DFT results

At the PW91 level, LuIn2Al (P4/mmm) shows a mean atomic volume of 23 A^3/atom. At the GFN1-xTB (tight binding) level, α-Sn shows a mean atomic volume of 34 A^3/atom. Experiment gives it a volume of 34.19 Å³/atom (diffraction). According to DFT-LDA, β′-AgZn has a mean atomic volume of 15 A^3/atom. When it is measured, the volume is 15.72 Å³/atom (diffraction). According to GGA-PBE, monoclinic Ni3CdGe4O8 (Pm) (remark: not the ground state) has a mean atomic volume of 14 A^3/atom. At the GGA-PBE level, antifluorite K2SnCl6 shows a mean atomic volume of 30 A^3/atom. In the lab, it shows a volume of 27.45 Å³/atom (diffraction). According to PBE+U, orthorhombic K2CoC2O6 (Fdd2) has a mean atomic volume of 16 A^3/atom. According to MACE-MPA-0 (machine-learned potential), orthorhombic WRuIr2O8 (Cmmm) (-2% (100) biaxial strain) has a mean atomic volume of 11 A^3/atom. According to PET-OMat-S (machine-learned potential), CeZrNi4 (F-43m) (-1% biaxial strain in the (001) plane) has a mean atomic volume of 15 A^3/atom. According to AM05+U, cubic BeHgF3 (Pm-3m) has a mean atomic volume of 11 A^3/atom. According to CHGNet 0.3.0 (machine-learned potential), trigonal HgZn2SeTe2 (P3m1) (remark: doubtful: it relaxed to a cell whose proportions differ from the given one's by over 8%) has a mean atomic volume of 29 A^3/atom. At the DFT-LDA level, tetragonal TiNbC2 (P4/mmm) shows a mean atomic volume of 10 A^3/atom. At the GGA-PBE level, rutile MnO2 (remark: not the ground state) shows a mean atomic volume of 10 A^3/atom. In the lab, it shows a volume of 9.26 Å³/atom (diffraction). According to r2SCAN meta-GGA, PbSi3CGe3 (R3m) (at 3 GPa) has a mean atomic volume of 19 A^3/atom. According to MACE-MPA-0+D3(BJ) (machine-learned potential), AgGaCl4 (C2/m) has a mean atomic volume of 24 A^3/atom. According to GGA-PBEsol, zinc-blende Si0.5Ge0.5 (-0.8% (110) biaxial strain) has a mean atomic volume of 21 A^3/atom. At the GGA-PBE level, monoclinic RuCoNi2Si8 (P2/m) (-1.5% (001) biaxial strain) shows a mean atomic volume of 13 A^3/atom. According to DFT-LDA, CoAl2 (P-3m1) has a mean atomic volume of 13 A^3/atom. According to GGA-PBE, monoclinic W12Pt2AgAl (P2/m) has a mean atomic volume of 16 A^3/atom. At the DFT-LDA level, Ti (Im-3m) shows a mean atomic volume of 16 A^3/atom. Measurements on Ti (Im-3m) find a volume of 17.68 Å³/atom (298 K, diffraction). At the Stillinger-Weber (force field) level, wurtzite HgSe (P6_3mc) shows a mean atomic volume of 28 A^3/atom. When HgSe (F-43m) is measured, the volume is 28.15 Å³/atom (diffraction). According to PBE+D3(BJ), AgO4I (I-42m) (-1% biaxial strain in the (001) plane) has a mean atomic volume of 16 A^3/atom. Measurements on unstrained AgO4I (I41/a) find a volume of 14.51 Å³/atom (diffraction). At the GGA-PBE level, trigonal SnSi2CGe2 (P3m1) shows a mean atomic volume of 20 A^3/atom. According to r2SCAN meta-GGA, monoclinic WTi3Si2Ge2 (Pm) has a mean atomic volume of 15 A^3/atom. At the GGA-PBE level, orthorhombic Ta2NbSi6 (C222) (+2.4% (001) biaxial strain) shows a mean atomic volume of 15 A^3/atom. According to GGA-PBE, tetragonal Y3MnCo2 (I4_1/amd) has a mean atomic volume of 20 A^3/atom. At the PET-MAD-S 1.6 (machine-learned potential) level, trigonal Sc2AlN3 (P-3m1) (+1% [11-20] uniaxial strain) shows a mean atomic volume of 10 A^3/atom. According to GGA-PBEsol, wurtzite BP (P63mc) (at 5 GPa) has a mean atomic volume of 11 A^3/atom. Measurements on BP (F-43m) at ambient pressure find a volume of 11.68 Å³/atom (diffraction). At the MACE-MPA-0 (machine-learned potential) level, tetragonal ordered Hf0.25Zr0.75O2 (P-4m2) shows a mean atomic volume of 12 A^3/atom. According to SevenNet-0 (machine-learned potential), rhombohedral ScBi2FeO6 (R3) (-1% (0001) biaxial strain) has a mean atomic volume of 13 A^3/atom. According to PBE+D3(BJ), monoclinic MgSn5O6 (Pm) (under 5 GPa) has a mean atomic volume of 16 A^3/atom. According to GGA-PBEsol, SnTi4C3Ge2 (P3m1) has a mean atomic volume of 16 A^3/atom. According to revPBE+D3(BJ), tetragonal Ba3Ca3AlBiO2 (P-4m2) has a mean atomic volume of 28 A^3/atom.